Simulation summary

We ran rev-vdW-DF2 on tetragonal GaAl₂N₃ (space group No. 139) (+1% uniaxial strain parallel to [100]) and found that its calculated smallest direct gap is 3.286 eV. Experimentally, GaAl2N3 (alloy, P63mc) has a band gap of 4.87 eV (film, optical transmittance and reflectance).

We ran DFT-PBEsol on cubic potassium tantalum oxide ((001)-plane biaxial strain: +1.2%) and found that its calculated smallest direct gap is 2.649 eV. Measurements on unstrained KTaO3 (Pm-3m) find a smallest direct gap of 4.15 eV (295 K, spectroscopic ellipsometry).

When rhombohedral aluminium carbide is calculated with GW (G0W0@PBE), the calculated smallest direct gap is 2.831 eV.

When ZnTe (space group F-43m) (+0.8% biaxial strain in the (001) plane) is calculated with DFT-r2SCAN, the calculated smallest direct gap is 1.711 eV. Experiment gives unstrained ZnTe (cubic, F-43m) a band gap of 2.26 eV (300 K).

We ran DFT-PBE on LiPN2 (space group I-42d) (+1% uniaxial strain along [100]) and found that its calculated smallest direct gap is 4.693 eV.

We ran DFT-r2SCAN on fluorite CdF2 (space group Fm-3m) (at 12 GPa) and found that its calculated smallest direct gap is 4.406 eV. Experiment gives CdF2 (Fm-3m) at ambient pressure a smallest direct gap of 8.7 eV.

When hexagonal InGaO₃ (+0.8% uniaxial strain parallel to [0001]) is calculated with HSE06@PBE, the calculated smallest direct gap is 3.340 eV. As measured, unstrained InGaO3 (β-Ga2O3 type, C2/m) has a band gap of 3.3 eV (approximate).

When rhombohedral calcium metagermanate (space group No. 167) is calculated with SCAN, the calculated smallest direct gap is 3.362 eV.